formula & symmetry & system & method & B0 [GPa] & measured \\
\hline
Ag3AsO4 & P-3m1 & - & DFT-r2SCAN & 74 & - \\
CuGaCr4Se8 & F-43m & - & DFT-r2SCAN & 79 & - \\
tetragonal La2SiO2 & I4/mmm & ISPIN = 1 & DFT-r2SCAN & 59 & - \\
orthorhombic Ir13Ni3 & Amm2 & - & DFT-r2SCAN & 334 & - \\
orthorhombic NiW3B3 & Cmcm & - & DFT-r2SCAN & 352 & - \\
orthorhombic Al2LiTe3I & Pma2 & - & r2SCAN+rVV10 & 26 & - \\
hexagonal AlNiZr & P-62m & - & DFT-r2SCAN & 148 & - \\
Ba3CrO5 & I4/mcm & - & DFT-r2SCAN & 78 & - \\
hexagonal Ba3BO3P & P6_3/mmc & - & DFT-r2SCAN & 49 & - \\
monoclinic WFeLaCaO6 & Pc & - & r2SCAN+U & 151 & - \\
monoclinic Ca2C3 & C2/m & - & r2SCAN+rVV10 & 88 & bulk modulus = 84 GPa (monoclinic C2/m, synchrotron powder XRD on decompression) \\
orthorhombic Cs2Te5 & Cmcm & - & r2SCAN+rVV10 & 17 & - \\